Compound, Space group, System, Method, Remark, Result, experiment
ordered ZnS0.4Se0.2Te0.4, Cm, -, v2-sregTM, -, computed band gap 1.33 eV, -
HLaO3Se, P2_1/m, -, r²SCAN+D4, -, computed band gap 3.16 eV, -
K2NiF4-type MnO4Sr2, -, "+2.4% (100) biaxial strain, out-of-plane dimension fixed", PBEsol+DMFT, not the ground state, computed band gap 1.27 eV, -
KLi2P, R3m, -, PBEsol, -, volume 23.2 Å³/atom, -
C2MoSi2Ta3, P3m1, in the unit cell of Ta3MoGa2C2, r2SCAN, -, resistivity from phonons at 300 K (in the basal plane) 41.94 μΩ cm; resistivity from phonons at 300 K (along c) 101.2 μΩ cm; electron-phonon coupling constant λ 1.039; electrons' mean free path at 300 K 2.877 nm, -
MnP-type NiSi, -, -, GFN1-xTB (tight binding), doubtful: it relaxed to a cell whose proportions differ from the given one's by over 8%; without LO-TO splitting, highest zone-center phonon frequency 291 cm-1, "NiSi (Pnma): highest zone-centre phonon 398 cm⁻¹ (film, Raman scattering at room temperature)"
Ag2Al2La, I4/mmm, "(110) biaxial strain, ε = -0.75%", PBEsol, -, "density of states within about 0.2 eV of the Fermi level 0.621 states/eV per atom; energy relative to the unstrained cell 0.748 meV/atom; mean in-plane stress, positive in tension -0.842 GPa", -
ordered PbCdS1.5Te0.5, Cm, "uniaxial [010] strain of +1.6%, laterally clamped", PBEsol, doubtful: this method may have relaxed the cell to another structure than the given one, lowest optical phonon at the zone centre (negative if imaginary) 39.32 cm⁻¹, -